DFT results

| compound | space group | experimental value | method | V/N [Å³ per atom] |
|---|---|---|---|---|
| LiAlW2N4 | #164 | - | r²SCAN | 9.3 |
| Y5Pt3 | #193 | - | r²SCAN | 23.9 |
| ordered LiSn0.5Ge0.5O2 | #8 | - | r²SCAN | 12.2 |
| LiTl2CoF6 | #164 | - | r2SCAN+U | 14.7 |
| NaInS2 | #166 | volume = 20.76 Å³/atom (diffraction) | r2SCAN+rVV10 | 20.7 |
| TiNbIn | #107 | - | r2SCAN+rVV10 | 18.7 |
| α-BiI | - | volume = 39.31 Å³/atom (diffraction) | r2SCAN+D4 | 41.3 |
| LaCdInGa2 | #119 | - | r²SCAN | 22.9 |
| LiAuSn | #216 | LiAuSn (P63/mmc): volume = 19.01 Å³/atom (diffraction) | r²SCAN | 21.1 |
| Hf2Mo3Zn | #123 | - | r²SCAN | 17.2 |
| fcc Sn | - | Sn (I41/amd): volume = 27.06 Å³/atom (298 K, diffraction) | r2SCAN+rVV10 | 26.8 |
| CsNbWO6 | #74 | - | HSE06 | 15.5 |
| BaZnSbP | P4/nmm | - | r2SCAN+rVV10 | 25.9 |
| NbO2 | #14 | NbO2 (I41/a): volume = 11.72 Å³/atom (diffraction) | r2SCAN+rVV10 | 11.6 |
| Hg6(PF6)Te4F3 | #156 | - | r²SCAN | 25.7 |
| Na2NiP | #63 | - | r²SCAN | 18.9 |
| BaZn2 | #74 | - | r²SCAN | 25.8 |
| Cs3RbO2 | R-3m | - | r²SCAN | 33.4 |
| K2Pd3S4 | Fddd | - | r²SCAN | 23.5 |
| CrB-type SrSi | Cmcm | volume = 27.64 Å³/atom (diffraction) | rev-vdW-DF2 | 27.2 |
| WTeO5 | #4 | - | r²SCAN | 15.4 |
| NaRaP | #194 | - | r2SCAN+rVV10 | 30.1 |
| MgRu2Al2 | #139 | - | r²SCAN | 14.4 |
| Li2PtH3 | Immm | - | r²SCAN | 9.2 |
| Lu3Pd2PtPb3 | P-62m | - | r²SCAN | 21.9 |
| SrPt2Zn2 | #139 | - | r²SCAN | 19.7 |
| K2PtH6 | #225 | - | r²SCAN | 14.8 |
| Lu2IrSiTe | #160 | - | r²SCAN | 22.7 |
| CuInTe2 | I-42d | volume = 29.33 Å³/atom (diffraction) | HSE06 | 30.6 |
| TcRh3 | P63/mmc | - | GGA-PBEsol | 13.6 |
| Y2CI2 | #164 | - | HSE06+D3 | 25.6 |
| KPt4Ga4 | I422 | - | r²SCAN | 19.9 |